{"formula": "NaZnAs", "sg": "P4/nmm, No. 129", "xc": "HSE06", "V/N [Å³ per atom]": 20.4}
{"formula": "Ir2MgGa", "sg": "Fm-3m", "xc": "r²SCAN", "V/N [Å³ per atom]": 14.1}
{"formula": "VIr", "sg": "I4₁/amd, No. 141", "xc": "HSE06", "V/N [Å³ per atom]": 13.5, "expt.": "VIr (P4/mmm): volume = 13.79 Å³/atom (diffraction)"}
{"formula": "Cu₂GeCl₆", "sg": "R-3, No. 148", "xc": "HSE06+D3", "V/N [Å³ per atom]": 22.2}
{"formula": "Ga₂AlB₂As₅", "sg": "Cm, No. 8", "xc": "MACE-MPA-0 (machine-learned potential)", "V/N [Å³ per atom]": 19.4}
{"formula": "SbAl₃As₄", "sg": "P3m1, No. 156", "xc": "PBEsol", "V/N [Å³ per atom]": 25.2}
{"formula": "InBiO₄", "sg": "Cmcm, No. 63", "xc": "LDA", "V/N [Å³ per atom]": 14.8}
{"formula": "4H-Ag", "sg": "P63/mmc", "case": "+2.4% uniaxial strain along [11-20]", "xc": "HISS", "V/N [Å³ per atom]": 17.9, "expt.": "unstrained Ag (P63/mmc): volume = 18.04 Å³/atom (diffraction)"}